cobalt indium oxide Co3In2O8 in #12, V_O[0] defect
functional: r²SCAN
change in net magnetic moment per vacancy: -0.10 μ_B

scandium niobium germanide Sc2Nb3Ge3 in #38
functional: r2SCAN+rVV10
bulk modulus K: 143 GPa

niobium germanide Nb3Ge2 in #127, (201) face
functional: r²SCAN
surface energy: 1.85 J m⁻²

HgZn7Te8O32 in #5
functional: HSE06 with spin-orbit coupling
decrease in the HSE06 bandgap on including SOC: 0.06 eV

Y4SbS2 in #63
functional: r2SCAN+rVV10
formation enthalpy: -1.74 eV per atom

Ti4N3 in R-3m, interstitial Ni
functional: r²SCAN
binding energy Eb of one inserted Ni atom: -2.18 eV
ΔV on adding one Ni atom: 13.4 Å3
net spin moment change of the simulation cell after inserting one nickel atom: 0.00 μ_B

calcium cadmium arsenide Ca2CdAs2 in #36
functional: optB86b-vdW
atomic volume: 24.9 Å^3/atom
lab value: volume 25.44 Å³/atom (296 K, diffraction)

CsMg2P3O10 in #60
functional: r²SCAN
r2SCAN high-frequency relative permittivity: 2.33

scandium titanium oxide Sc3TiO6 in #206
functional: r²SCAN
bulk modulus K: 187 GPa

Mg-Ir-Sn compound MgIrSn in #62, V_Mg[0] defect, Mg-rich
functional: r²SCAN
E_f: 2.08 eV

lanthanum nickel iodide LaNiI in #164
functional: HSE
theoretical bandgap: 0.32 eV

Tl3TaSe2S2 in Fmm2
functional: r2SCAN with spin-orbit coupling
energy gap from the r2SCAN meta-GGA with spin-orbit interaction: 1.71 eV